copper molybdenum oxide CuMo2O7 (C2) by DFT-r2SCAN → formation enthalpy -1.76 eV/atom
molybdenum ruthenium aluminum boride Mo2RuAl4B2 (Pmmm) by DFT-r2SCAN → formation enthalpy -0.50 eV/atom
Ti3BeB5 (R32) by DFT-r2SCAN → formation enthalpy -0.95 eV/atom
scandium gallium sulfide ScGaS3 (P61) by DFT-r2SCAN → formation enthalpy -1.43 eV/atom
silver oxide AgO2 (P-3m1) by r2SCAN+rVV10 → formation enthalpy 0.31 eV/atom
CuTiO3 (Cm) by r2SCAN+U → formation enthalpy -2.22 eV/atom
zircon-type scandium phosphate by DFT-r2SCAN → formation enthalpy -3.17 eV/atom
RhSb3 (Im-3) by DFT-r2SCAN → formation enthalpy -0.44 eV/atom [expt.: formation enthalpy = -140 kJ/mol (give or take 0.022, by direct synthesis calorimetry)]